First-principles data

NbSi3C2Ge2 (space group P3m1); GGA-PBEsol (remark: doubtful: the result may have an error that comes from the set-up or the analysis); longest distance from Si to its first shell of neighbours: 2.636 Å
Ba2 O6 Sn1 Ta1 (space group P4/mmm), at a pressure of 2.5 GPa; GGA-PBE; lattice constant a: 4.161 Å; lattice constant c: 8.455 Å; density: 7.604 g/cm³; mean distance to the nearest neighbour: 2.214 Å; mean distance from the Ba site to its 12 nearest neighbours: 2.960 Å
As1 B1 Ga1 Sb1 (space group P3m1); SevenNet-l3i5 (machine-learned potential); formation energy: 0.14 eV per atom
purple plague (AuAl2); r²SCAN; volume: 18.2 Å³ per atom [expt.: volume = 18.00 Å³/atom (diffraction)]
Al3 Sb3 Zr10 (space group P-62m), biaxially strained by +1.2% in the (0001) plane; GGA-PBE; volume: 22.2 Å³ per atom
Al1 As1 In1 P1 (space group Pmm2), +2% uniaxial deformation along [100]; GGA-PBEsol; longest distance from As to its first shell of neighbours: 2.611 Å; mean transverse strain: -0.565 %
Ge1 O8 Si3 (space group Cmmm), -1.5% uniaxial deformation along [010]; GGA-PBE; mean electron effective mass: 0.41 electron masses
Mo1 O6 W1 (space group P21/m), biaxially strained by -0.5% in the (001) plane; SevenNet-0 (machine-learned potential); volume: 14.4 Å³ per atom
YAlO3 (yttrium orthoaluminate) (space group R-3c), biaxially strained by +1.5% in the (0001) plane; GGA-PBE; volume: 10.6 Å³ per atom [expt.: unstrained YAlO3 (P63/mmc): volume = 12.34 Å³/atom (diffraction)]
Co1 Ni2 Si2 (space group I4/mmm), at a pressure of 3 GPa; MACE-MPA-0 (machine-learned potential); volume: 12.1 Å³ per atom
seifertite (silica) (space group Pbcn); PET-OMat-S (machine-learned potential); shear modulus (Hill average): 208.3 GPa; Young's modulus (Hill average): 504.9 GPa; Poisson's ratio (Hill average): 0.212; longitudinal speed of sound in a polycrystal: 11.63 km/s; transverse speed of sound in a polycrystal: 7.030 km/s; elastic Debye temperature: 1162 K [expt.: SiO2 (P3121): transverse speed of sound = 4.09 km/s (295 K, Voigt-Reuss-Hill average of measured elastic constants); SiO2 (amorphous): Young's modulus = 73.1 GPa (293 K), longitudinal speed of sound = 5968 m/s (293 K, fused silica); SiO2 (amorphous, vitreous): shear modulus = 31 GPa (298 K), Poisson's ratio = 0.17 (298 K); SiO2 (α, P3121): Debye temperature = 572 K (calorimetric, from low-temperature specific heat)]
Bi1 La2 Pd2 (space group P4/mbm); GGA-PBEsol; formation energy: -0.89 eV per atom
CsCl-type ruthenium monosilicide, biaxially strained by +1% in the (001) plane; optB88-vdW; density of states within about 0.2 eV of the Fermi level: 0.150 states/eV per atom; energy relative to the unstrained cell: 4.188 meV/atom; mean in-plane stress, positive in tension: 5.127 GPa
Au1 Cu1 Sb1 (space group P4/nmm); MACE-MPA-0 (machine-learned potential) (remark: doubtful: it relaxed to a cell whose proportions differ from the given one's by over 8%); elastic constant C44: 18.30 GPa
LaOBiS2, sheet, +3% biaxial strain in its plane; r2SCAN+rVV10; electron affinity: 4.42 eV
Pb2HfTiO6 (space group P4mm), at 20 GPa; GGA-PBE; volume: 12.2 Å³ per atom
Co4 Ti1 W1 (space group F-43m); MS2; net magnetic moment: 0.96 μB per atom
tetragonal CsO2 (space group I4/mmm); r²SCAN; volume: 23.1 Å³ per atom [expt.: volume = 24.55 Å³/atom (diffraction)]
Cd1 Ge2 I6 (space group P-3m1); rev-vdW-DF2; lattice constant a: 4.244 Å; lattice constant c: 20.72 Å; density: 5.236 g/cm³; mean distance to the nearest neighbour: 3.016 Å
Nb2Si3C4Ge (space group R3m); rev-vdW-DF2; density of states within about 0.2 eV of the Fermi level: 0.504 states/eV per atom
Hg1 Li3 (space group Fm-3m), biaxially strained by -0.8% in the (110) plane; GGA-PBEsol; theoretical band gap: 0.00 eV
Au1 Co1 Li2 Mg4 (space group R-3m), +1.2% uniaxial deformation along [0001]; GGA-PBEsol; mean transverse strain: -0.212 %
B1 Br2 O3 Rb1 Zn2 (space group R32); GGA-PBE; hole mass (harmonic mean over directions): 2.143 m_e
Co2 Rh2 Ru2 Ta1 Ti1 (space group Pmmm); GGA-PBEsol; volume: 13.1 Å³ per atom
Ga2AsBr (space group R3m), -0.5% biaxial strain in the (0001) plane; rev-vdW-DF2; strain normal to the (0001) plane: 0.341 %
S3 Se1 Sn2 (space group Pmc21); PBE+D3(BJ); lattice constant a: 3.710 Å; lattice constant b: 6.416 Å; lattice constant c: 11.82 Å; density: 4.870 g/cm³; mean distance to the nearest neighbour: 2.606 Å; shortest distance from S to its first shell of neighbours: 2.580 Å
MgGeAs2 (space group Pna21); PET-OMat-S (machine-learned potential); formation energy: -0.26 eV per atom
Hf1 O4 Sn1 (space group Cmmm), +1% equibiaxial strain in (001), other strain components zero; r²SCAN; energy relative to the unstrained cell: 3.131 meV/atom; mean in-plane stress, positive in tension: 4.517 GPa
LiInHf2O6 (space group R3), +2% uniaxial strain along [0001]; GGA-PBEsol; volume: 12.2 Å³ per atom
Cd4 O7 V2 (space group Cmce); PBE+U; formation energy: -1.67 eV per atom
S1 Se1 Zn2 (space group R3m); GW (G0W0@PBE); theoretical band gap: 2.61 eV
ZnTe (zinc telluride) (space group P63mc), at a pressure of 6 GPa; GGA-PBEsol; volume: 25.4 Å³ per atom [expt.: ZnTe (F-43m) at ambient pressure: volume = 28.22 Å³/atom (diffraction)]